DFT results

tetragonal CdTe (No. 129) by r2SCAN+rVV10 → crystallographic density D$_x$ 6.41 g/cm^3, energy above the convex hull of competing phases 112 meV/atom, E$_{coh}$ per atom 2.32 eV per atom; vs experiment: CdTe (F-43m): density 5.849 g/cm³, cohesive energy 99 kcal/mol
hexagonal BiAgBa (No. 194) by r2SCAN+rVV10 → average volume per atom 32.7 Å^3/atom; vs experiment: volume 32.17 Å³/atom (293 K, diffraction)
tetragonal CdRhTi$_4$ (No. 123) by r2SCAN → calculated electronic band gap 0.00 eV
tetragonal Sn$_2$FeMgCa$_2$ (No. 129), transition: Néel by PBE linear response, Monte Carlo → T_N (linear response) 143 K
ScOBr (Pmmn) by GW (G0W0@r2SCAN) → calculated electronic band gap 6.31 eV
monoclinic LuBiB$_2$O$_6$ (No. 4) by r2SCAN → crystallographic density D$_x$ 7.00 g/cm^3, E$_{coh}$ per atom 6.24 eV per atom
tetragonal OsMn$_3$ (No. 139), double counting: fixed, kelvin: 600 by PBEsol+DMFT at 600 K with a fixed double counting, paramagnetic → paramagnetic DMFT band gap 0.0 eV, mass enhancement m*/m from DFT+DMFT 2.6, electronic specific heat coefficient γ per formula unit from dynamical mean-field theory 44.3 mJ/(mol K²), maximum single-axis long-lived local moment of the paramagnetic phase from DMFT 1.3 μB, largest instantaneous local magnetic moment along one axis from DMFT 2.44 μB
orthorhombic AgRbGe$_2$S$_5$ (No. 17) by r2SCAN+rVV10 → crystallographic density D$_x$ 3.88 g/cm^3, energy above the convex hull of competing phases 32 meV/atom, E$_{coh}$ per atom 3.65 eV per atom